First-principles data

With PBE, we obtain for the zircon-type LuVO4 (110) surface [I4_1/amd] (10.0 Å thin film) a calculated energy gap of 2.67 eV. Measurements on bulk LuVO4 (I41/amd) find a band gap of 3.79 eV (normal-incidence reflectance maximum).

Calculations on a (010)-oriented surface of scotlandite (PbSO3) (8.1 Å thin film) with HSE06@PBE yield a calculated energy gap of 3.65 eV.

Calculations on beta-Ga2Se3 with optB86b-vdW yield a calculated energy gap of 1.04 eV. In the lab, it shows a band gap of 2.04 eV (β, 77 K, indirect, electroabsorption).

With HSE06@PBE, we obtain for the tetragonal ordered Sn0.5Ge0.5O2 (100) surface [I-4m2] (5.8 Å thin film) a calculated energy gap of 2.96 eV.

Calculations on the trigonal ordered Ga0.5Al0.5N (11-20) surface [P3m1] (4.7 Å thin film) with HSE06@PBE yield a calculated energy gap of 2.88 eV.

Calculations on tetragonal ordered ZnSe0.5Te0.5 [P-4m2] with HSE06@PBE yield a calculated energy gap of 1.80 eV. When ZnSe0.5Te0.5 (alloy, F-43m) is measured, the band gap is 2.3 eV.

Calculations on the wolframite-type ScTaO4 (001) surface [P2/c] (10.2 Å thin film) with PBE yield a calculated energy gap of 3.37 eV.

Calculations on rock salt BaSe with HSE06@PBE yield a calculated energy gap of 2.79 eV. Experimentally, it has a band gap of 3.42 eV (NaCl structure, 2 K, indirect, X-Gamma).